First-principles data

Formula & Space group & Case & Functional & Remark & Result & observed \\
\hline
Hf2Zr2S3Se5 & Pm & - & r2SCAN+D3(BJ) & - & a 6.448 Å; unit-cell edge length b 3.724 Å; lattice parameter c 12.16 Å & - \\
cubic double perovskite TaAlSr2O6 & - & indium incorporated on the strontium sublattice (In_Sr), 1-in-8 replacement & DD-r2SCANH & doubtful & computed widest band gap in the vicinity of the Fermi level 2.204 eV & - \\
TaTi8 & No. 139 & - & r2SCAN+D3(BJ)-ATM & - & average volume per atom 17.2 A^3/atom & - \\
AuPd4Sc5 & No. 123 & - & DFT (LDA) & - & D(E) averaged from about 0.2 eV below to about 0.2 eV above EF 0.735 states/eV per atom & - \\
Hf3ScTe8 & No. 12 & neutral scandium on the hafnium site (Sc_Hf) (site 1 of 2), 24-atom cell, chemical potentials of the pure elements & HSE06+D3(BJ) & doubtful: it includes the strain energy of another functional's geometry & formation enthalpy -0.19 eV & - \\
MoSc3N4 & No. 13 & (1 1 0) slab, slab thickness = 7.9 Å & HSE12 & - & computed energy gap 0.74 eV & - \\
InAuMg & No. 216 & silver incorporated on the indium sublattice (Ag_In), 1-in-16 replacement & r2SCAN+D3(BJ) & doubtful & ΔE_sub 0.79 eV & - \\
In2RuHf6 & No. 189 & - & DFT (LDA) & - & D(E) averaged from about 0.4 eV below to about 0.4 eV above EF 1.059 states/eV per atom & - \\
Al3Ga2Zn2 & No. 12 & (1 0 0) slab, slab thickness = 17.1 Å & DFT-PBEsol & - & specific surface energy 0.88 J/m^2 & - \\
FeRu2HfC & No. 10 & niobium incorporated on the hafnium sublattice (Nb_Hf), 1-in-6 replacement & DFT-PBEsol & - & D(E) averaged from about 0.4 eV below to about 0.4 eV above EF 0.483 states/eV per atom & - \\
Zn5MgSe2Te4 & No. 156 & neutral selenium on the tellurium site (Se_Te) (site 4 of 4), 36-atom cell, chemical potentials of the pure elements & DFT-HSE06 & doubtful: it includes the strain energy of another functional's geometry & formation enthalpy -0.51 eV & - \\
RuTi2Si2 & No. 127 & (1 0 0) slab, slab thickness = 9.2 Å & N12 & - & WF 4.01 eV & - \\
Co3Mn2Ge & No. 164 & (10-10) slab, slab thickness = 3.5 Å & DFT-r2SCAN & - & WF 4.28 eV & - \\
Ga2CaB2O7 & No. 167 & - & DFT-r2SCAN & - & formation enthalpy -2.56 eV atom⁻¹ & - \\
Al4AuRu3 & No. 47 & cobalt incorporated on the ruthenium sublattice (Co_Ru) (14-fold site), 1-in-12 replacement & DFT-HSE06 & - & ΔE_sub 1.37 eV & - \\
Zn2Cu2Ca3P4 & No. 164 & silicon incorporated on the phosphorus sublattice (Si_P) (3-fold site), 1-in-12 replacement & DFT-PBEsol & doubtful & net magnetic moment of the simulation cell (spin only) 0.218 μB; maximum atom-resolved spin moment 0.021 μB & - \\
USiO4 & I41/a & - & DFT-PBEsol & doubtful & computed energy gap 0.00 eV & - \\
YbB12 & Fm-3m & - & DFT-HSE06 & 4f levels left out & computed energy gap 0.21 eV & band gap 0.01 eV (face-centered cubic, single crystal, four-probe dc resistance) \\
Sn3RhLa & No. 107 & neutral lanthanum vacancy (V_La), 25-atom cell, chemical potentials of the pure elements & r2SCAN+SOC & doubtful: it includes the strain energy of another functional's geometry & formation enthalpy 3.50 eV & - \\
Nb2Cu4AlGa & P4/mmm & - & BEEF-vdW & - & average volume per atom 14.4 A^3/atom & - \\
Sn7CdO8 & No. 38 & neutral tin vacancy (V_Sn) (site 3 of 5), 32-atom cell, chemical potentials of the pure elements & DFT (LDA) & doubtful: it includes the strain energy of another functional's geometry & formation enthalpy 2.88 eV & - \\
RuTaO4 & No. 109 & (1 1 0) slab, slab thickness = 9.6 Å & DFT-HSE06 & - & maximum atom-resolved spin moment 0.701 μB & - \\
Nb2PdTe6 & - & iridium incorporated on the niobium sublattice (Ir_Nb) in a sheet, 1-in-6 replacement & rev-vdW-DF2 & - & D(E) averaged from about 0.4 eV below to about 0.4 eV above EF 0.341 states/eV per atom & - \\
RuMnCrSb & No. 216 & - & PBEsol+DMFT & - & largest screened d-shell local moment in the paramagnetic phase 3.146 μB; instantaneous d-shell moment (maximum over sites) 3.385 μB & - \\
orthorhombic InLaO3 & - & arsenic incorporated on the oxygen sublattice (As_O) (3-fold site), 1-in-24 replacement & DFT-r2SCAN & - & a 6.068 Å; unit-cell edge length b 8.287 Å; lattice parameter c 5.819 Å; average distance from the impurity site to the 3 nearest atoms 2.573 Å; change in average atomic volume 3.930 % & - \\
M-type TaLuO4 & - & tellurium incorporated on the lutetium sublattice (Te_Lu), 1-in-4 replacement & HISS & - & computed widest band gap in the vicinity of the Fermi level 3.346 eV; computed gap between the highest occupied and lowest unoccupied levels 1.354 eV; net magnetic moment of the simulation cell (spin only) 1 μB; maximum atom-resolved spin moment 0.253 μB & - \\
NaAsS2 & Cc & - & DFT-r2SCAN & - & a 12.60 Å; unit-cell edge length b 5.759 Å; lattice parameter c 5.635 Å & - \\
Pb2SSe & No. 47 & chlorine incorporated on the selenium sublattice (Cl_Se) (site 2 of 2), 1-in-6 replacement & DFT-r2SCAN & - & a 4.346 Å; unit-cell edge length b 6.083 Å; lattice parameter c 12.79 Å; average distance from the impurity site to the 6 nearest atoms 3.149 Å; change in average atomic volume 0.367 % & - \\
Al4RhSrSi2 & No. 123 & silver incorporated on the rhodium sublattice (Ag_Rh), with 25% silver & WC & - & D(E) averaged from about 0.4 eV below to about 0.4 eV above EF 0.271 states/eV per atom & - \\
Al7Ni4Co3 & No. 6 & neutral carbon at an interstitial site (C_i), 28 atoms per supercell & DFT-r2SCAN & - & D(E) averaged from about 0.4 eV below to about 0.4 eV above EF 0.460 states/eV per atom & - \\
SiBi4Te7 & No. 164 & antimony incorporated on the bismuth sublattice (Sb_Bi) (site 1 of 2), 1-in-16 replacement & r2SCAN+rVV10 & - & a 4.330 Å; lattice parameter c 24.44 Å; average distance from the impurity site to the 6 nearest atoms 3.130 Å; change in average atomic volume -0.158 % & - \\
AuMg2BaSi & No. 42 & - & DFT (LDA) & - & average volume per atom 23.3 A^3/atom & - \\